DFT results

Q: What does r²SCAN+D3(BJ) give for AgCu$_{2}$AsTe$_{4}$ (space group I-42m, no. 121) ((001)-plane biaxial strain: +0.8%)?
A: The average volume per atom is 27.6 A^3/atom.

Q: What does r²SCAN give for LaZn2Al2 (space group P4/mmm)?
A: The average volume per atom is 19.8 A^3/atom.
Measurements on LaZn2Al2 (I4/mmm) find a volume of 20.29 Å³/atom (diffraction).

Q: What does GGA-PBEsol give for Ga$_{6}$NP$_{4}$As (space group P3m1, no. 156)?
A: The formation energy is -0.28 eV per atom.

Task: estimate the HSE result for cubic BTO (space group Pm-3m, no. 221).
Answer: calculated E$_{gap}$ 3.26 eV
As measured, it has a band gap of 3.41 eV (thermal gap from high-temperature equilibrium conductivity (above 600 C), conductivity minimum vs PO2).

Task: estimate the HSE result for Cs$_{2}$SnH$_{6}$ (space group P-3m1, no. 164).
Answer: lowest q = 0 optical phonon frequency ν$_{opt}$ (minus sign if imaginary) 51.29 cm^-1

Q: What does GGA-PBEsol give for Ga2AlAsSb2 (space group P3m1) (+0.75% uniaxial strain along [0001])?
A: The lowest q = 0 optical phonon frequency ν$_{opt}$ (minus sign if imaginary) is 43.14 cm^-1.

Q: What does r²SCAN give for Na4Br2IClF4 (space group Amm2)?
A: The lowest q = 0 optical phonon frequency ν$_{opt}$ (minus sign if imaginary) is 37.90 cm^-1, the direction-averaged optical dielectric constant is 2.589 and the isotropically averaged refractive index n(λ → ∞) is 1.609.

Q: What does r²SCAN give for Ge$_{5}$Si$_{2}$C (space group Cmm2, no. 35) (at a pressure of 4 GPa)?
A: The average volume per atom is 18.1 A^3/atom.

Q: What does r²SCAN give for TiAgB (space group Cmcm, no. 63)?
A: The a-axis length is 3.341 Å, the b lattice parameter is 14.78 Å, the lattice parameter c is 3.060 Å, the crystallographic density D$_{x}$ is 7.322 g cm⁻³, the mean NN distance is 2.181 Å and the shortest bond length from B to its first coordination sphere is 1.758 Å.

Q: What does MACE-MPA-0 (machine-learned potential) give for platinum trifluoride (space group R-3c, no. 167) (remark: doubtful: it relaxed to a cell whose proportions differ from the given one's by over 8%)?
A: The lowest q = 0 optical phonon frequency ν$_{opt}$ (minus sign if imaginary) is 109.9 cm^-1.

Task: estimate the r²SCAN+rVV10 result for Sc$_{3}$CuO (space group Pm-3m, no. 221).
Answer: D(E) averaged from about 0.2 eV below to about 0.2 eV above E$_{F}$ 0.958 states/eV per atom, ħω_p (directional average) 1.923 eV and ⟨ρλ⟩ (orientational average) 27.41 10⁻¹⁶ Ω m²

Task: estimate the GGA-PBEsol result for Al$_{4}$SnO$_{8}$ (space group C2/m, no. 12).
Answer: average volume per atom 10.6 A^3/atom

Task: estimate the GGA-PBEsol result for TiIr$_{2}$In (space group Fm-3m, no. 225) (remark: without LO-TO splitting).
Answer: ω$_{max}$(Γ) 206 cm^-1

Task: estimate the r²SCAN+D4 result for CdIn2SiO6 (space group R3) (+2.25% biaxial strain in the (0001) plane).
Answer: strain energy 14.32 meV/atom and average in-plane stress (tensile positive) 8.811 GPa

Q: What does r²SCAN give for Hf$_{2}$Zr$_{3}$TiN$_{6}$ (space group P-62m, no. 189)?
A: The crystallographic density D$_{x}$ is 9.164 g cm⁻³, the mean NN distance is 2.242 Å, the a-axis length is 5.426 Å, the lattice parameter c is 5.419 Å and the average distance from the Ti site to its 6 nearest neighbors is 2.229 Å.

Q: What does SevenNet-0 (machine-learned potential) give for Ru$_{2}$Ni$_{4}$AlGe$_{5}$ (space group I4/mmm, no. 139) (remark: doubtful: the cell and its end members may not have kept one structure)?
A: The mixing energy relative to RuNi$_{2}$Al$_{3}$ and RuNi$_{2}$Ge$_{3}$ in the P4/mmm structure is 10.83 meV/atom.

Task: estimate the r²SCAN+rVV10 result for Ti$_{4}$PdHg (space group P4/mmm, no. 123).
Answer: formation energy -0.30 eV per atom

Task: estimate the rVV10 result for ordered GaSe$_{0.5}$S$_{0.5}$ (space group P3m1, no. 156) (+1.5% uniaxial strain parallel to [1-100]).
Answer: strain energy 1.403 meV/atom and longitudinal stress in uniaxial tension (+) or compression (−) 1.254 GPa

Q: What does PBEsol+D3(BJ) give for CdZnSeTe (space group I2$_{1}$2$_{1}$2$_{1}$, no. 24) (at a pressure of 6 GPa)?
A: The calculated E$_{gap}$ is 0.78 eV.

Q: What does r²SCAN+SOC give for TiSi$_{4}$TaC$_{6}$ (space group P3m1, no. 156) ((10-10)-plane biaxial strain: -1.2%)?
A: The strain energy is 4.862 meV/atom and the average in-plane stress (tensile positive) is -5.815 GPa.

Q: What does rev-vdW-DF2 give for Sr$_{4}$PbTe$_{5}$ (space group I4/m, no. 87)?
A: The calculated E$_{gap}$ is 1.64 eV.

Q: What does HSE06+D3(BJ) give for CN2OS2 (space group P212121) (at 4 GPa)?
A: The calculated E$_{gap}$ is 3.06 eV.

Task: estimate the r²SCAN+SOC result for Ti$_{6}$IrSb (space group Pm-3, no. 200).
Answer: average volume per atom 16.5 A^3/atom

Task: estimate the GGA-PBEsol result for BaCa$_{5}$Ga$_{2}$O$_{2}$ (space group I4/mmm, no. 139).
Answer: formation energy -1.36 eV per atom

Task: estimate the TM result for ZrMo$_{2}$B$_{2}$ (space group I4/mmm, no. 139).
Answer: average volume per atom 12.8 A^3/atom

Q: What does r²SCAN+D3(BJ) give for HfZrPtS$_{6}$ (space group P3m1, no. 156) (remark: without LO-TO splitting)?
A: The ω$_{max}$(Γ) is 360 cm^-1.

Q: What does LDA (VWN) give for Ba$_{3}$MgO$_{4}$ (space group Pm-3m, no. 221)?
A: The CBM effective mass is 0.24 m_0.

Q: What does GGA-PBEsol give for Mn$_{2}$CoRu$_{3}$Sn$_{2}$ (space group Fmmm, no. 69)?
A: The magnetization M is 0.90 μB/atom.

Task: estimate the GGA-PBEsol result for SrAlSn$_{3}$ (space group I4mm, no. 107).
Answer: formation energy -0.29 eV per atom

Q: What does DD-RSH-CAM give for Cs3PS3 (space group R3m) (+1.5% uniaxial strain along [1-100], other dimensions held)?
A: The calculated E$_{gap}$ is 4.31 eV.

Task: estimate the HSE result for half-Heusler HfPtGe (space group F-43m, no. 216).
Answer: calculated E$_{g}$ (direct) 1.976 eV and hole conductivity effective mass (directional harmonic mean) 0.307 m_0

Q: What does r²SCAN give for Hf$_{2}$Si$_{3}$C$_{4}$Ge (space group R3m, no. 160) (at a pressure of 6 GPa)?
A: The a-axis length is 3.374 Å, the crystallographic density D$_{x}$ is 6.732 g cm⁻³, the mean NN distance is 1.975 Å and the average distance from the Hf site to its 4 nearest neighbors is 2.118 Å.